First-principles data

Crystal, Symmetry, Case, Functional, Remark, Calculated Eg^dir [eV], measured
Na5LiS6, "Amm2, No. 38", -2.25% (001) biaxial strain, HSE06@PBE, -, 2.765, -
GaInAl2N4, "P4/mmm, No. 123", -, GLLB-SC, -, 3.315, -
BiSbSTe2, "R3m, No. 160", "+2% biaxial strain in (0001), no Poisson relaxation", PBE+D3(BJ), -, 0.542, -
Zr2TiSe6, -, two-dimensional crystal, HSE06, "doubtful: the step to a band edge, which was taken from another method's bands, may not hold here", 1.227, -
ZrO2, "P42/nmc, No. 137", uniaxial strain ∥ [110]: +1%, r2SCAN, -, 4.697, "ZrO2 (tetragonal, P42/nmc): smallest direct gap = 5.87 eV (film, nanostructure, 5 nm layers in Al2O3 nanolaminate, Al2O3 absorption subtracted, optical transmission and reflection)"
Pb3Zr2TiO9, "Amm2, No. 38", "-4.5% biaxial strain in (100), no Poisson relaxation", PBE, -, 2.682, -
demicheleite-(I) (BiSI), -, uniaxial strain ∥ [100]: -3%, r2SCAN+rVV10, -, 2.044, unstrained BiSI (Pnma): smallest direct gap = 1.63 eV (room-temperature photoluminescence peak)
TiSiO4, P2, -1.6% uniaxial strain along [010], HSE06, -, 5.822, -